Within DFT (r2SCAN), monoclinic Mn2Ag2AsS6 (No. 15) (remark: doubtful: the cells may differ in a second way, such as a distortion that only some of them made, so their differences needn't come from the stated change) is found to have a largest atomic spin magnetic moment of 3.635 Bohr magnetons.

Within vdW-DF-C09, monoclinic Na2AuCoO4 (No. 6) (at 2 GPa) is found to have a largest atomic spin magnetic moment of 1.495 Bohr magnetons.

MnCu3Te4 (P-43m) was studied in mBEEF, where its magnetic moment per atom equals 0.33 μB per atom.

cubic CaTiPb2O6 (No. 216) was studied in DFT (r2SCAN), where its heat of formation equals -2.15 eV/atom.

monoclinic CsGdSeS (No. 10) was studied in AM05+U, where its magnetic moment per atom equals 1.75 μB per atom.

HfZr3Mo2Si4 (Amm2) (-1% biaxial strain in the (001) plane) was studied in hybrid DFT (HSE06), where its theoretical energy gap equals 0.00 eV.

monoclinic Ga6PAs5 (No. 5) (+3% uniaxial strain parallel to [100]) was studied in hybrid DFT (HSE06), where its cell parameter a equals 13.00 Å, its length of lattice vector b equals 5.583 Å, its c-axis lattice parameter equals 8.001 Å, its mass density equals 4.995 g/cm³, its average distance from each atom to its closest neighbor equals 2.432 Å and its minimum first-shell coordination distance d_min of As equals 2.452 Å.

Within DFT (r2SCAN), orthorhombic NiPtZn10 (No. 44) is found to have a mass density of 9.281 g/cm³, an average distance from each atom to its closest neighbor of 2.602 Å, a cell parameter a of 8.148 Å, a length of lattice vector b of 8.530 Å, a c-axis lattice parameter of 4.672 Å and an average distance from the Pt site to its 12 nearest neighbors of 2.696 Å.

ScTa2Ga4 (I4/mmm) (+1.5% biaxial strain in the (001) plane) was studied in DFT (r2SCAN), where its cell volume per atom equals 17.5 Å^3/atom.

Within DFT (r2SCAN), cubic K2CaPbI6 (No. 225) (cell parameters taken from K2CaPbBr6) is found to have a strong-absorption edge at α = 10 × 10⁴ cm⁻¹ of 3.812 eV, a 589 nm reflectivity of 14.47 %, an optical constant n at 589 nm of 2.228, an optical constant k at λ = 589 nm of 0.000, an optical constant n at 193 nm of 1.971 and an optical constant k at λ = 193 nm of 1.365.

Within DFT (r2SCAN), monoclinic Cd7S2Se2Te3 (No. 12) is found to have a heat of formation of -0.53 eV/atom.

Within PET-MAD-S 1.6 (machine-learned potential), PdCu4 (P42/m) (+1.2% biaxial strain in the (001) plane) is found to have a cell volume per atom of 12.3 Å^3/atom. When unstrained PdCu4 (P42/m) is measured, the volume is 12.44 Å³/atom (diffraction).